Calculated properties

Compound	Space group	expt.	Functional	Remark	E_form [eV/atom]
WRuNi2	I4/mmm	-	r2SCAN+rVV10	-	0.0
monoclinic Hg₂MoWO₈	#5	-	DFT-PBEsol	-	-1.5
monoclinic ScInF₄	#15	-	PET-MAD-S 1.6 (machine-learned potential)	-	-3.5
triclinic CsMgBeBr₅	#1	-	DFT (LDA)	doubtful: it includes the strain energy of another functional's geometry	-1.6
kesterite AgCuZnSnSe₄	-	-	DFT (r2SCAN)	-	-0.4
orthorhombic La₂GaSi₃	#25	-	mBEEF	-	-0.6
trigonal Rb₂SnCl₆ (rubidium hexachlorostannate)	#164	Rb2SnCl6 (Fm-3m): formation enthalpy = -1529 kJ/mol (powder, 298 K, solution calorimetry)	r2SCAN-L	-	-1.7
orthorhombic Ba₂Bi₂O₅	#46	-	DFT-PBEsol	-	-1.9